Simulation summary

Crystal	Space group	Case	Theory	Cell volume per atom [Å^3/atom]	observed
Hg5Pb3S6Se2	P3m1, no. 156	-	HISS	29.5	-
Au3Rb2CsAs2	R-3m, no. 166	-	MS0	31.7	-
indium phosphide	-	-	r2SCAN50	24.9	volume 25.03 Å³/atom (diffraction)
VCrNi8	P4/m	+2.4% biaxial strain in the (001) plane	SevenNet-0 (machine-learned potential)	11.0	-
Cu3PtHg2	P-3m1, no. 164	-	HSE	15.3	-
ordered GaP0.5As0.5	P3m1, no. 156	-1% biaxial strain in the (0001) plane	r²SCAN	21.1	-
ordered In0.75Ga0.25P0.75Sb0.25	R3m, no. 160	-	HSE	26.4	-
InGa2PSb2	P3m1	-	PET-MAD-S 1.6 (machine-learned potential)	27.9	-
manganese diantimonide	I4/mcm, no. 140	-	GGA-PBEsol	19.7	-
NbZrHf2N4	Pmmm, no. 47	-	GGA-PBEsol	11.2	-
Cr2Pd	P4/nmm	at 2 GPa	MS-B86bl	12.4	-
Zn3Cd3SeTe5	P3m1	-	DFT-LDA	29.1	-
ordered CaSe0.5Te0.5	P-6m2, no. 187	-	DFT-LDA	33.6	-
SrZnNiSi2N	F222	-	vdW-DF3-opt1	15.4	-
CuAgBa2	P4/mmm, no. 123	-	DFT-LDA	28.9	-
Mg5S4Se	I4/mmm	-	PET-OMAD-S (machine-learned potential)	18.0	-
ordered Mg0.5Zn0.5Te	P-4m2, no. 115	+0.5% biaxial strain in the (100) plane	GGA-PBEsol	30.7	-
BiNO2F6	Cmmm	at 1.5 GPa	HSE06+D3	13.6	-
Cu3CaSi	I4mm, no. 107	-	HISS	16.8	-
Sn8PtCu	C222, no. 21	-	HSE	23.8	-
delafossite silver aluminate	R-3m, no. 166	at 12 GPa	vdW-DF	11.0	AgAlO2 (P63/mmc) at ambient pressure: volume 11.09 Å³/atom (diffraction)
ordered ZnSn0.5Ge0.5N2	I-4, no. 82	-1% uniaxial strain along [001]	r²SCAN	12.3	-
SnNi5	Cmmm, no. 65	-	r²SCAN	11.8	-
ordered Cd0.75Zn0.25Te0.75S0.25	Pmm2, no. 25	+1% uniaxial strain along [001]	PET-OMat-S (machine-learned potential)	31.8	-
YMnSi	P4/nmm	-	rVV10	18.4	-
In2NAs	P-4m2, no. 115	-	r²SCAN	21.3	-
PdAg3Ta2	Pm, no. 6	-	GGA-PBEsol	16.3	-
ordered In0.5Ga0.5Se	P3m1, no. 156	-	vdW-DF3-opt1	26.4	-
AlNbTi	P6_3/mmc, no. 194	-	SCAN	16.6	-
Nb2LaBaO6	P4/mmm, no. 123	-	MACE-MPA-0 (machine-learned potential)	13.9	-
Zr2AgIn	Cmmm	-	r²SCAN	20.8	-
SnTaTi2	Cmcm, no. 63	-	PET-OMat-S (machine-learned potential)	18.1	-